crystal  space group  measured  method  remark  result
FeO6V2  C2/c, monoclinic  -  HSE06  -  clamped-ion dielectric permittivity ε(∞) 4.30; refractive index 2.07; Δn 0.051; optical reflectivity at photon energies below Eg 0.122; high-frequency polarizability α∞ 15.4 Å³ per formula unit
HoKO12P4  C2/c, monoclinic  -  r2SCAN  -  clamped-ion dielectric permittivity ε(∞) 2.60; refractive index 1.61; Δn 0.008; optical reflectivity at photon energies below Eg 0.055; high-frequency polarizability α∞ 19.3 Å³ per formula unit; maximum polar-mode LO frequency ωLO 1358 1/cm
CsAlCl4  Pnma  -  HSE06  -  clamped-ion dielectric permittivity ε(∞) 2.44; refractive index 1.56; Δn 0.007; optical reflectivity at photon energies below Eg 0.048; high-frequency polarizability α∞ 14.4 Å³ per formula unit
Ca3Fe2O8Ti  P2_1, monoclinic  -  r2SCAN+U and HSE06  -  clamped-ion dielectric permittivity ε(∞) 4.46; ionic part of the relative permittivity 20.6; refractive index 2.11; Δn 0.034; optical reflectivity at photon energies below Eg 0.128; high-frequency polarizability α∞ 21.5 Å³ per formula unit
Cl2NbS2  C2/m, monoclinic  -  HSE06  -  clamped-ion dielectric permittivity ε(∞) 4.93; refractive index 2.22; Δn 0.406; optical reflectivity at photon energies below Eg 0.144; high-frequency polarizability α∞ 14.7 Å³ per formula unit
AlHSiSr  P3m1, trigonal  -  HSE06  -  clamped-ion dielectric permittivity ε(∞) 10.9; refractive index 3.30; Δn 0.351; optical reflectivity at photon energies below Eg 0.286; high-frequency polarizability α∞ 14.0 Å³ per formula unit
MnO4Sr  P2_1/c, monoclinic  -  HSE06  -  clamped-ion dielectric permittivity ε(∞) 3.50; refractive index 1.87; Δn 0.133; optical reflectivity at photon energies below Eg 0.092; high-frequency polarizability α∞ 9.27 Å³ per formula unit
NH4NiPO4·H2O  Pmn21  -  r2SCAN+U+rVV10 and HSE06  -  clamped-ion dielectric permittivity ε(∞) 2.66; refractive index 1.63; Δn 0.053; optical reflectivity at photon energies below Eg 0.057; high-frequency polarizability α∞ 9.66 Å³ per formula unit; maximum polar-mode LO frequency ωLO 3584 1/cm
LaCuF6  R-3  -  r2SCAN and HSE06  -  clamped-ion dielectric permittivity ε(∞) 2.68; ionic part of the relative permittivity 6.57; refractive index 1.64; Δn 0.044; optical reflectivity at photon energies below Eg 0.058; high-frequency polarizability α∞ 9.89 Å³ per formula unit
AlGaMgSe4  I-4, tetragonal  -  r2SCAN and r2SCAN+rVV10  -  clamped-ion dielectric permittivity ε(∞) 5.47; ionic part of the relative permittivity 2.65; refractive index 2.34; Δn 0.047; optical reflectivity at photon energies below Eg 0.161; high-frequency polarizability α∞ 25.1 Å³ per formula unit
SrHgAs2O7  P-1  -  r2SCAN  -  clamped-ion dielectric permittivity ε(∞) 3.53; ionic part of the relative permittivity 7.37; refractive index 1.88; Δn 0.083; optical reflectivity at photon energies below Eg 0.093; high-frequency polarizability α∞ 16.9 Å³ per formula unit
AgNbO(SeO3)2  Cmcm  -  r2SCAN and r2SCAN+rVV10  has imaginary modes  clamped-ion dielectric permittivity ε(∞) 4.70; refractive index 2.17; Δn 0.322; optical reflectivity at photon energies below Eg 0.136; high-frequency polarizability α∞ 19.9 Å³ per formula unit; maximum polar-mode LO frequency ωLO 880 1/cm
CuO10P2Ti2  P2_1/c, monoclinic  -  r2SCAN and HSE06  -  clamped-ion dielectric permittivity ε(∞) 3.59; ionic part of the relative permittivity 7.42; refractive index 1.90; Δn 0.148; optical reflectivity at photon energies below Eg 0.096; high-frequency polarizability α∞ 19.5 Å³ per formula unit
KFe3(SO4)2(OH)6  R-3m  refractive index 1.82 (jarosite, at 589 nm, single value), size of the birefringence 0.1 (jarosite, at 589 nm)  HSE06  -  clamped-ion dielectric permittivity ε(∞) 3.09; refractive index 1.76; Δn 0.091; optical reflectivity at photon energies below Eg 0.075; high-frequency polarizability α∞ 26.1 Å³ per formula unit
Mg2CdO3  Cc  -  r2SCAN  -  clamped-ion dielectric permittivity ε(∞) 3.50; ionic part of the relative permittivity 3.39; refractive index 1.87; Δn 0.006; optical reflectivity at photon energies below Eg 0.092; high-frequency polarizability α∞ 8.55 Å³ per formula unit
Cr2S4V  C2/m, monoclinic  -  HSE06  -  clamped-ion dielectric permittivity ε(∞) 8.89; refractive index 2.98; Δn 0.132; optical reflectivity at photon energies below Eg 0.248; high-frequency polarizability α∞ 20.3 Å³ per formula unit
BiKO8W2  C2/c, monoclinic  -  r2SCAN  -  clamped-ion dielectric permittivity ε(∞) 4.81; ionic part of the relative permittivity 26.7; refractive index 2.19; Δn 0.034; optical reflectivity at photon energies below Eg 0.140; high-frequency polarizability α∞ 22.1 Å³ per formula unit
Ruddlesden–Popper Gd2Na2O10Ti3  -  -  HSE06  -  clamped-ion dielectric permittivity ε(∞) 4.28; refractive index 2.07; Δn 0.113; optical reflectivity at photon energies below Eg 0.121; high-frequency polarizability α∞ 25.5 Å³ per formula unit
AgH3C5O3S  P-1, triclinic  -  r2SCAN  -  clamped-ion dielectric permittivity ε(∞) 3.37; ionic part of the relative permittivity 1.74; refractive index 1.83; Δn 0.325; optical reflectivity at photon energies below Eg 0.087; high-frequency polarizability α∞ 15.1 Å³ per formula unit
Rb4PbO4  P-1  -  HSE06  -  clamped-ion dielectric permittivity ε(∞) 2.88; refractive index 1.70; Δn 0.039; optical reflectivity at photon energies below Eg 0.067; high-frequency polarizability α∞ 19.4 Å³ per formula unit
Ag2GeSe2S  Cmc21  -  r2SCAN and r2SCAN+rVV10  -  clamped-ion dielectric permittivity ε(∞) 8.58; ionic part of the relative permittivity 3.24; refractive index 2.93; Δn 0.156; optical reflectivity at photon energies below Eg 0.241; high-frequency polarizability α∞ 24.5 Å³ per formula unit
Sr6ON2F3  C2/m  -  HSE06  -  clamped-ion dielectric permittivity ε(∞) 4.67; refractive index 2.16; Δn 0.285; optical reflectivity at photon energies below Eg 0.135; high-frequency polarizability α∞ 30.6 Å³ per formula unit
Se2Sn  R-3m, rhombohedral  Se2Sn (CdI2 type, P-3m1): size of the birefringence 0.38 (single crystal, at 1000 nm); Se2Sn (P-3m1): electronic permittivity 10.7 (in the basal plane), refractive index 3.26 (in the basal plane)  r2SCAN and r2SCAN+rVV10  -  clamped-ion dielectric permittivity ε(∞) 8.19; ionic part of the relative permittivity 6.89; refractive index 2.86; Δn 0.620; optical reflectivity at photon energies below Eg 0.233; high-frequency polarizability α∞ 13.5 Å³ per formula unit
BiInO8V2  P-3m1, trigonal  -  r2SCAN  has imaginary modes  clamped-ion dielectric permittivity ε(∞) 4.17; refractive index 2.04; Δn 0.172; optical reflectivity at photon energies below Eg 0.117; high-frequency polarizability α∞ 22.2 Å³ per formula unit; maximum polar-mode LO frequency ωLO 1007 1/cm
CaCrF6  R-3, rhombohedral  -  HSE06  -  clamped-ion dielectric permittivity ε(∞) 2.25; refractive index 1.50; Δn 0.010; optical reflectivity at photon energies below Eg 0.040; high-frequency polarizability α∞ 8.04 Å³ per formula unit
F6GeLi2  P4_2/mnm, tetragonal  -  r2SCAN  -  clamped-ion dielectric permittivity ε(∞) 2.06; ionic part of the relative permittivity 4.03; refractive index 1.43; Δn 0.013; optical reflectivity at photon energies below Eg 0.032; high-frequency polarizability α∞ 5.65 Å³ per formula unit
Mg2Sb3Sr2  C2/m, monoclinic  -  r2SCAN and r2SCAN+rVV10  -  clamped-ion dielectric permittivity ε(∞) 9.72; ionic part of the relative permittivity 5.81; refractive index 3.12; Δn 0.262; optical reflectivity at photon energies below Eg 0.264; high-frequency polarizability α∞ 38.7 Å³ per formula unit
FIrS  P3m1, trigonal  -  HSE06  -  clamped-ion dielectric permittivity ε(∞) 7.25; refractive index 2.69; Δn 1.050; optical reflectivity at photon energies below Eg 0.210; high-frequency polarizability α∞ 7.36 Å³ per formula unit
F7LaSr2  P3m1, trigonal  -  r2SCAN  -  clamped-ion dielectric permittivity ε(∞) 2.42; ionic part of the relative permittivity 8.96; refractive index 1.56; Δn 0.020; optical reflectivity at photon energies below Eg 0.047; high-frequency polarizability α∞ 11.4 Å³ per formula unit
ideal β-cristobalite O2Si  -  refractive index 1.479 (high cristobalite (cubic), at 589 nm); O2Si (amorphous): electronic permittivity 2.15 (high-frequency dielectric constant); O2Si (quartz, P3121): size of the birefringence 0.00906 (single crystal, at 632.8 nm)  r2SCAN  has imaginary modes  clamped-ion dielectric permittivity ε(∞) 2.01; refractive index 1.42; Δn 0.000; optical reflectivity at photon energies below Eg 0.030; high-frequency polarizability α∞ 3.04 Å³ per formula unit; maximum polar-mode LO frequency ωLO 1291 1/cm
AsCuO4  C2/m, monoclinic  -  r2SCAN and r2SCAN+rVV10  -  clamped-ion dielectric permittivity ε(∞) 7.24; ionic part of the relative permittivity 5.48; refractive index 2.69; Δn 1.429; optical reflectivity at photon energies below Eg 0.210; high-frequency polarizability α∞ 10.1 Å³ per formula unit
MnO12S3Ti  R3c, rhombohedral  -  r2SCAN+U and HSE06  -  clamped-ion dielectric permittivity ε(∞) 2.94; ionic part of the relative permittivity 9.42; refractive index 1.71; Δn 0.032; optical reflectivity at photon energies below Eg 0.069; high-frequency polarizability α∞ 22.1 Å³ per formula unit